MACE-MPA-0+D3(BJ) (machine-learned potential) run on 4H-tin diselenide (No. 186) finished: average volume per atom = 26 Å3/atom [expt.: SnSe2 (P-3m1): volume 25.74 Å³/atom (diffraction)]